formula; symmetry; case; theory; remark; result; lab value
TiVSi4; P2/c; +2% uniaxial strain along [100]; r2SCAN; -; "longest Ti–neighbour distance in the first coordination sphere 2.767 Å; strain averaged over the two transverse directions -0.510 %"; -
titanium niobium oxide (TiNbO₄); P4̄m2, No. 115; -; RPBE; -; magnetic moment per atom 0.2 Bohr magnetons per atom; -
tantalum niobium phosphide (TaNbP₂); Imm2, No. 44; -2.4% biaxial strain in the (010) plane; PBE; -; minimum optical phonon frequency ω_min at the Γ point (imaginary modes negative) 166.4 cm-1; -
GaIn₅Se₄Te₂; -; 2D sheet, -3% biaxial strain in its plane; PBEsol; doubtful; EA 4.1 eV; -
S₂SeSn₄Te; Pmmm, No. 47; on the lattice of Pb4S2SeTe; LDA; doubtful; density of electronic states g(E) within roughly 0.2 eV on either side of the Fermi level 0.039 states/eV per atom; -
Br₃Cs₂I₃Sn; Fmm2, No. 42; +1.5% biaxial strain in the (001) plane; PBE; -; "longest I–neighbour distance in the first coordination sphere 2.896 Å; ε⊥ (normal to the (001) plane) -1.510 %"; -
zirconium niobium molybdenum nitride (Zr₃NbMo₂N₆); Cm, No. 8; +1% biaxial strain in the (010) plane; r2SCAN; -; "longest Mo–neighbour distance in the first coordination sphere 2.396 Å; ε⊥ (normal to the (010) plane) -0.570 %"; -
indium monophosphide (InP); P4/mmm, No. 123; -; r2SCAN; -; cell volume per atom 22 Å^3/atom; InP (F-43m): volume 25.41 Å³/atom (diffraction)
Hf₂SSe₅Zr; P3m1, No. 156; +0.8% biaxial strain in the (0001) plane; PBE+D3(BJ); without LO-TO splitting; ω_max(Γ) 308 cm-1; -
TaNbC; P3m1; -; PBE; -; "lattice parameter along the a axis 3.129 Å; unit-cell parameter c 24.89 Å; mass per unit volume 11.25 g/cc; mean distance to the closest neighbouring atom 2.196 Å; shortest bond length from Ta to its first coordination sphere 2.192 Å; longest Ta–neighbour distance in the first coordination sphere 2.199 Å"; -
scandium lead tantalum oxide (ScPb₂TaO₆); Pmm2, No. 25; -2% uniaxial strain along [001]; MACE-MPA-0 (machine-learned potential); -; cell volume per atom 14 Å^3/atom; -
gallium monoselenide (GaSe); -; 2D sheet, +1.5% uniaxial strain along a shortest lattice vector, other dimensions held; r2SCAN; -; valence band maximum below the vacuum level 6.0 eV; -
thallium manganese fluoride (Tl₂MnF₆); P4₂/mnm, No. 136; -; PBE+U; -; "lattice parameter along the a axis 5.449 Å; unit-cell parameter c 10.57 Å"; -
beryllium monoxide (BeO); F4̄3m, No. 216; -; PBEsol+D3(BJ); -; cell volume per atom 7 Å^3/atom; BeO (P63mc): volume 6.90 Å³/atom (diffraction)
gallium indium oxide (GaIn₃O₆); R3, No. 146; -; MS2; doubtful; hole effective mass (harmonic mean over directions) 1.674 m_e; -
Hf₂O₈SiW; P3m1, No. 156; -; PBEsol; -; density of electronic states g(E) within roughly 0.4 eV on either side of the Fermi level 0.373 states/eV per atom; -
lanthanum magnesium silicide (LaMg₄Si₃); P4/mmm, No. 123; -; PBEsol; -; enthalpy of formation -0.3 eV per atom; -
O₈PbSi₂Sn; Pmmm, No. 47; -; SevenNet-l3i5 (machine-learned potential); -; cell volume per atom 11 Å^3/atom; -
As₃Ga₂In₄Sb₃; Cm, No. 8; -; PBE+SOC; doubtful: it includes the strain energy of another functional's geometry; enthalpy of formation -0.2 eV per atom; -
yttrium aluminum nitride (YAlN₂); R3̄m, No. 166; -; r2SCAN; -; minimum optical phonon frequency ω_min at the Γ point (imaginary modes negative) 169.9 cm-1; -
InSSeTl; P4/mmm, No. 123; -; r2SCAN; -; calculated band gap 0.0 eV; -
tetragonal barium titanium oxide; -; +1.5% biaxial strain in the (100) plane; PBEsol; -; "minimum optical phonon frequency ω_min at the Γ point (imaginary modes negative) -186.2 cm-1; orientationally averaged electronic relative permittivity εr,∞ 6.127; long-wavelength refractive index n∞ averaged over polarisation directions 2.475"; "unstrained BaTiO3 (perovskite, P4mm): refractive index 2.4; unstrained BaTiO3 (tetragonal perovskite, P4mm): electronic permittivity 5.3 (single crystal, ellipsometry)"
Cs2PtI6; Fm-3m; -1.2% biaxial strain in the (001) plane; PBEsol; -; calculated band gap 0.2 eV; unstrained Cs2PtI6 (Fm-3m): optical gap 1.3 eV (powder, UV-vis-NIR with integrating sphere)
strontium manganese silicide (SrMn₂Si₂); P4mm, No. 99; -; PET-OMat-S (machine-learned potential); -; cell volume per atom 23 Å^3/atom; -
Zr2AgC; P63/mmc; -; PBEsol; -; enthalpy of formation -0.5 eV per atom; -
FNbP; Cmmm, No. 65; -; PBEsol; -; cell volume per atom 16 Å^3/atom; -
Mg₃SeTe₂; Imm2, No. 44; -; PBEsol; -; enthalpy of formation -0.9 eV per atom; -
AlB₃In₂N₆; P6̄, No. 174; -; r2SCAN+rVV10; doubtful; hole effective mass (harmonic mean over directions) 2.273 m_e; -
AlInN2; P-6m2; -; PBE+D3(BJ); -; cell volume per atom 17 Å^3/atom; -
scandium aluminum nitride (Sc₂AlN₃); R3, No. 146; -; HSE03; -; calculated smallest valence-to-conduction band gap at the same k-point 3.306 eV; -
tantalum vanadium selenide (TaVSe₅); Pm, No. 6; +2% biaxial strain in the (001) plane; PBE+D3(BJ); -; cell volume per atom 28 Å^3/atom; -
manganese iron nickel phosphide (Mn₂FeNiP₂); Pmc2₁, No. 26; -; PBE; -; largest atomic spin magnetic moment 2.770 Bohr magnetons; -